DFT results

DFT-PBEsol predicts that BaNiF4 in Cmc21 has a static relative permittivity of 12.

AM05 predicts that L21 AlZrNi<sub>2</sub> has a m<sub>spin</sub>(Ni) of 0.00 μ_B.

HSEsol gives copper iron sulfide in No. 122 a lattice constant a of 5.261 Å and a cell length c of 10.377 Å. In experiments on CuFeS2 (I-42d), a = 5.289, c = 10.422 Å (diffraction).

r²SCAN+rVV10 predicts that MnP-type IrSi in Pnma has a cohesive energy (E<sub>c</sub>) of 6.93 eV/atom.

DFT-r2SCAN predicts that MgTe<sub>2</sub>O<sub>5</sub> in No. 60 has an average volume per atom of 15 Å^3/atom. Experimentally, it has a volume of 14.44 Å³/atom (295 K, diffraction).

HSE06, corrected for spin-orbit coupling gives lead tetraborate in No. 31 a calculated bandgap energy of 5.1 eV.

DFT (LDA) gives Ta<sub>4</sub>AlC<sub>3</sub> (tantalum aluminum carbide) in No. 194 a compression modulus of 259 GPa. As measured, Ta4AlC3 (P63/mmc) has a bulk modulus of 261 GPa (high-pressure X-ray diffraction).

HSEsol gives AgBiP2Se6 in R-3 an average volume per atom of 26 Å^3/atom. When it is measured, the volume is 25.30 Å³/atom (293 K, diffraction).

HSE06, corrected for spin-orbit coupling gives CsCu<sub>2</sub>I<sub>3</sub> (cesium copper iodide) in No. 63 a calculated bandgap energy of 3.3 eV.

optB86b-vdW predicts that tetraindium tritelluride in No. 58 has a calculated bandgap energy of 0.1 eV. When it is measured, the band gap is 0.48 eV (In4Se3 type, orthorhombic, direct).

MS2 gives In4(P2S6)3 in P21/c a lattice constant a of 7.235 Å, a unit-cell edge length b of 10.587 Å, a cell length c of 18.364 Å and an interaxial angle β of 106.35 deg.

r²SCAN+D3 gives Bi2ZnB2O7 in Pba2 (remark: of the electrons alone, at long wavelengths) an index of refraction of 2.07 and a birefringence δ of 0.0678.

revPBE gives RbSb (rubidium antimonide) in No. 19 a calculated minimum vertical gap between the valence and conduction bands of 0.57 eV. In the lab, it shows a band gap of 0.88 eV.

PBE0 gives Ag<sub>7</sub>AsS<sub>6</sub> in No. 198 (geometry optimized with r2SCAN) a calculated minimum vertical gap between the valence and conduction bands of 2.18 eV.

DFT-r2SCAN predicts that B2 nickel monoaluminide in No. 221 has an average volume per atom of 12 Å^3/atom. As measured, it has a volume of 11.96 Å³/atom (diffraction).

RPBE gives antiferroelectric orthorhombic lead hafnate a static relative permittivity of 139. Measurements on it find a static permittivity of 390 (300 K, at 100 kHz).

DFT-r2SCAN predicts that Rh<sub>2</sub>Si (rhodium silicide) in No. 62 has a lattice constant a of 5.464 Å, a unit-cell edge length b of 3.923 Å and a cell length c of 7.359 Å. Measurements on it find a = 5.41, b = 3.93, c = 7.38 Å (X-ray diffraction, on the paper's own axes).

DFT-r2SCAN predicts that olivine cobalt orthosilicate has a lattice constant a of 10.230 Å, a unit-cell edge length b of 5.980 Å and a cell length c of 4.782 Å. When it is measured, a = 10.328, b = 6.019, c = 4.782 Å (diffraction, on the paper's own axes).

r²SCAN+D4 gives orthopyroxene manganese metagermanate a m<sub>spin</sub>(Mn) of 4.14 μ_B. In the lab, it shows an ordered moment of 4.37 μB (orthopyroxene (enstatite type), for Mn, 1.1 K, first Mn sublattice, neutron diffraction).

r²SCAN+D3 gives BaSm2ZnO5 in Pnma (remark: of the electrons alone, at long wavelengths) an index of refraction of 2.08 and a birefringence δ of 0.0281.

HSEsol predicts that europium(III) tungstate in No. 15 has a high-frequency dielectric constant ε<sub>∞</sub> of 3.81.

rev-vdW-DF2 predicts that Cr<sub>2</sub>K<sub>3</sub>P<sub>3</sub>S<sub>12</sub> in No. 14 (remark: it relaxed far from the starting structure) has a lattice constant a of 9.692 Å, a unit-cell edge length b of 11.951 Å, a cell length c of 19.348 Å and an interaxial angle β of 113.66 deg.

B3LYP gives MgCu2-type Mo<sub>2</sub>Hf a heat of formation of -0.2 eV/atom. As measured, it has a formation enthalpy of -19.2 kJ/mol, or -0.06633 eV/atom (powder, high-temperature direct synthesis calorimetry).

DFT-HSE06 predicts that SrBi2Nb2O9 in Cmc21 (remark: the highest polar mode's) has a zone-center TO phonon frequency of 903 cm^-1.

r²SCAN+D3 predicts that pyrochlore yttrium dititanate has an isotropic shear modulus of 113 GPa, a Young's modulus (isotropic average) of 286 GPa, an aggregate Poisson's ratio of 0.270, an elastic tensor component C<sub>11</sub> of 368 GPa, an elastic tensor component C<sub>12</sub> of 127 GPa and an elastic tensor component C<sub>13</sub> of 127 GPa. Experiment gives it a C11 of 329.5 GPa (single crystal, resonant ultrasound spectroscopy).

RPBE predicts that cubic praseodymium dihydride has a heat of formation of -0.5 eV/atom. In experiments on it, the formation enthalpy is -200 kJ/mol (single crystal, 298 K).

r²SCAN+rVV10 predicts that inverse spinel nickel ferrite in No. 74 (remark: the highest of several in any direction; with HSE06's ε∞) has a zone-center LO phonon frequency of 712 cm^-1.

DFT-r2SCAN gives cubic scandium oxide (remark: of the electrons alone, at long wavelengths) an index of refraction of 2.06 and a birefringence δ of 0.000. In experiments on it, the refractive index is 1.96 (polycrystal, at 1060 nm).

B3LYP predicts that infinite-layer NiLaO<sub>2</sub> (remark: in its own antiferromagnetic order) has a net magnetization of 0.0 μ_B/atom.

SCAN predicts that lillianite Bi<sub>2</sub>Pb<sub>3</sub>S<sub>6</sub> has an average volume per atom of 26 Å^3/atom. As measured, it has a volume of 25.89 Å³/atom (diffraction).

r²SCAN+D3 gives CsCl-type cesium iodide a static relative permittivity of 7. In experiments on CsI (Pm-3m), the static permittivity is 6.59.

PET-OMATPES (a learned potential that was trained on r²SCAN), at its own relaxed structure and not DFT's predicts that orpiment (arsenic trisulfide) has an average volume per atom of 26 Å^3/atom. In the lab, it shows a volume of 23.14 Å³/atom (diffraction).